{"formula": "yttrium oxide (Y2O3)", "case": "film with its surfaces parallel to the (001) planes, ≈13-Å-thick layer", "xc": "PBEsol+SOC", "EA [eV]": 1.59}
{"formula": "bismuth selenoiodide (BiSeI)", "sg": "P21/m, no. 11", "case": "2D form, number of layers: 3", "experiment": "BiSeI (Pnma): electron affinity 4.1 eV (film, UPS ionisation energy minus the measured optical gap)", "xc": "HSE06+D3", "EA [eV]": 4.51}
{"formula": "BeCN2", "sg": "I-42d", "case": "(110) surface, 10.9 Å film", "xc": "LDA", "EA [eV]": 2.35}
{"formula": "Fr2SnI4", "sg": "I4/mmm", "case": "(100) surface, 6.1 Å film", "xc": "MS0", "EA [eV]": 3.04}
{"formula": "NaIrS2", "sg": "P-3m1", "case": "(10-10) surface, 9.4 Å film", "xc": "SCAN", "EA [eV]": 4.40}
{"formula": "Al2GaP3", "sg": "P31m, no. 157", "case": "(10-10) surface plane, 17.3 Å slab", "xc": "HSE06", "EA [eV]": 3.63}
{"formula": "Ag2GeS2Te", "sg": "Imm2, no. 44", "case": "(0 1 0) surface plane, 11.9 Å slab", "xc": "r2SCAN+D3(BJ)", "EA [eV]": 4.56}
{"formula": "BeCd3S4", "sg": "I-42m", "case": "(100) surface, 8.4 Å film", "xc": "PBEsol", "EA [eV]": 5.37}
{"formula": "SnZnCa", "sg": "Pnma, no. 62", "case": "(0 0 1) surface plane, 4.0 Å slab", "xc": "HSEsol", "EA [eV]": 2.27}
{"formula": "CuBa2LiP2", "sg": "P-6m2, no. 187", "case": "(11-20) surface plane, 4.3 Å slab", "xc": "HSE06", "EA [eV]": 1.46}
{"formula": "In4S5Br", "case": "2D form, dopants far apart", "xc": "TM", "remark": "doubtful", "EA [eV]": 4.29}
{"formula": "Pd2Se3", "case": "neutral Pd on the Se site (Pd_Se) (3-fold site) in a sheet, supercell of 20 atoms", "xc": "HSE06", "EA [eV]": 4.53}